rev-vdW-DF2 run on rock-salt InN in Fm-3m finished: volume = 13.1 Å³/atom; vs measured: InN (P63mc): volume 15.39 Å³/atom (diffraction)
SevenNet-0 (machine-learned potential) run on Hg2AsI in R3m finished: volume = 36.2 Å³/atom
PET-OMat-S (machine-learned potential) run on PdFe in Pm-3m (remark: not the ground state) finished: volume = 14.1 Å³/atom
DFT (PBEsol) run on InScO3 in R32, at a pressure of 8 GPa finished: volume = 11.7 Å³/atom
DFT (PBEsol) run on RuNbSr2O6 in I4/m finished: volume = 12.4 Å³/atom
PET-OMat-S (machine-learned potential) run on CuIr2 in Fm-3m, at a pressure of 20 GPa finished: volume = 14.2 Å³/atom
DFT (PBEsol) run on Ti2PbCaO6 in P4mm finished: volume = 12.0 Å³/atom
SevenNet-l3i5+D3(BJ) (machine-learned potential) run on H2SO4 in P212121 finished: volume = 10.6 Å³/atom; vs measured: H2SO4 (C2/c): volume 11.15 Å³/atom (diffraction)
SevenNet-0 (machine-learned potential) run on Al2Ga3InP6 in P3m1 finished: volume = 21.7 Å³/atom
WC run on PbMgS2 in R3m finished: volume = 28.5 Å³/atom
PET-OMAD-S (machine-learned potential) run on orthorhombic caesium lead bromide finished: volume = 36.6 Å³/atom; vs measured: volume 39.83 Å³/atom (diffraction)
DFT-LDA run on PbCaO2 in Pmma finished: volume = 15.3 Å³/atom
PBE+U run on CrHgLi2F7 in Ima2 finished: volume = 12.8 Å³/atom
Stillinger-Weber (force field) run on ZnCdSeTe in P3m1, +3% equibiaxial strain in (10-10) finished: volume = 29.1 Å³/atom
PET-OMat-S (machine-learned potential) run on Co2Ni2SiGe in P3m1 finished: volume = 11.2 Å³/atom
DFT (PBE) run on NiZrSi2 in Pmn2_1 finished: volume = 14.5 Å³/atom